Computed values

According to RPBE, cubic potassium aluminate has a calculated E_g^dir of 3.269 eV.

According to DFT (r2SCAN), monoclinic ZnCd2SSe2 (Cm, No. 8) (+2% (100) biaxial strain) has a calculated E_g^dir of 1.191 eV.

At the DFT-PBE level, rhombohedral sodium scandium tetrafluoride (R-3m, No. 166) shows a calculated E_g^dir of 6.177 eV.

At the DFT (r2SCAN) level, trigonal HfSiC2 (P3m1, No. 156) shows a calculated E_g^dir of 1.520 eV.

According to hybrid DFT (HSE06), Mg7S6Se (Imm2) has a calculated E_g^dir of 3.988 eV.

At the GW (G0W0@LDA) level, aluminum arsenide shows a calculated E_g^dir of 2.307 eV. In experiments on it, the smallest direct gap is 2.95 eV (zincblende, 300 K).

At the DFT-PBE level, hexagonal calcium orthogermanate (P6_3mc, No. 186) shows a calculated E_g^dir of 3.025 eV.

At the HSE06@PBE level, monoclinic Al2GaN3 (Cm, No. 8) (+3% uniaxial deformation along [100], cell otherwise fixed) shows a calculated E_g^dir of 4.117 eV. In experiments on Al2GaN3 (alloy, P63mc), the band gap is 4.87 eV (film, optical transmittance and reflectance).